At the DFT (PBEsol) level, Sc<sub>6</sub>FeZn<sub>5</sub> (#12) shows a density of electronic states g(E) within roughly 0.4 eV on either side of the Fermi level of 0.701 states/eV per atom.

According to LDA+U, a vanadium-for-zirconium substitution in a sheet of ZrS<sub>2</sub> (doped with 25% vanadium) has a WF of 6.3 eV.

According to DD-RSH-CAM, AgNCO (#11) has a computed width of the largest electronic gap close to E<sub>F</sub> of 4.750 eV and a computed energy separation between the highest filled and lowest empty states of 4.750 eV.

According to r2SCAN meta-GGA, a tin-for-phosphorus substitution in K<sub>2</sub>BaMgP<sub>2</sub>O<sub>8</sub> (#164) (1 out of 6) has an energy of substitution of 7.7 eV.

According to r2SCAN meta-GGA, ordered PbS<sub>0.25</sub>Se<sub>0.25</sub>Te<sub>0.5</sub> (#8) (remark: doubtful: it includes the strain energy of another functional's geometry) has an E<sub>form</sub> of -0.6 eV atom⁻¹.

According to HSE06 hybrid DFT, SrAs<sub>2</sub>S<sub>4</sub> (#1) has an E<sub>form</sub> of -0.7 eV atom⁻¹.

According to MGGAC, the neutral aluminum vacancy in ordered Ga<sub>0.5</sub>Al<sub>0.5</sub>As (#8) (40-atom host supercell) has a density of electronic states g(E) within roughly 0.4 eV on either side of the Fermi level of 0.374 states/eV per atom.

At the HSE06 hybrid DFT level, a neutral gallium-on-hafnium antisite defect (site 1 of 2) in Hf<sub>2</sub>GaN (#160) (pure-element reservoirs, 28-atom supercell) (remark: doubtful: it includes the strain energy of another functional's geometry) shows an E<sub>form</sub> of 3.0 eV.

According to HISS, a (10-10)-oriented In<sub>3</sub>PAs<sub>2</sub> surface (#164) (10.2 Å thick) has a computed band gap E<sub>g</sub> of 0.0 eV. Experimentally, bulk In3PAs2 (alloy, F-43m) has a band gap of 0.7 eV (0 K, transmission edge and photoluminescence).

According to DFT (PBEsol), a neutral boron interstitial in MnPd<sub>14</sub>Ag (#123) (32-atom host supercell) (remark: doubtful) has a net spin magnetisation per cell of 10.65 Bohr magnetons.

At the AM05 level, a neutral titanium-on-indium antisite defect in Ti<sub>3</sub>Au<sub>2</sub>In (#123) (24-atom host supercell) (remark: doubtful) shows a net spin magnetisation per cell of 0.012 Bohr magnetons.

According to r2SCAN+SOC, the (010) surface of Sr2PdAg (P21/m) (6.9 Å film) has a WF of 2.8 eV.

At the HSE06 hybrid DFT level, La<sub>2</sub>SnO<sub>5</sub> (#55) shows a G<sub>H</sub> of 69.63 GPa, a Hill-averaged Young's modulus of 182.4 GPa, a Poisson's ratio (Voigt–Reuss–Hill average) of 0.310, a longitudinal sound velocity v<sub>l</sub> (polycrystalline) of 5.872 km/s, a polycrystalline shear wave velocity of 3.083 km/s and a Debye temperature Θ<sub>D</sub> from the average sound velocity of 431.1 K.

At the r2SCAN meta-GGA level, InGaAlSb<sub>3</sub> (#6) shows an a-axis lattice constant of 7.701 Å, a lattice parameter b of 4.447 Å and a cell parameter along the c axis of 10.90 Å.

At the DFT-LDA level, the neutral boron vacancy (site 3 of 3) in PuOsB<sub>4</sub> (#65) (24-atom host supercell) (remark: not the ground state) shows a density of electronic states g(E) within roughly 0.4 eV on either side of the Fermi level of 0.956 states/eV per atom, a spin polarization near the Fermi level of 71.01 %, a net spin magnetisation per cell of 16.82 Bohr magnetons and a largest single-site spin moment (m<sub>max</sub>) of 4.000 Bohr magnetons.

At the r2SCAN meta-GGA level, the Ca_Na defect in BiNaO6Sc2 (R3) (substituted fraction x = 1/4) (remark: doubtful) shows a net spin magnetisation per cell of 0.926 Bohr magnetons.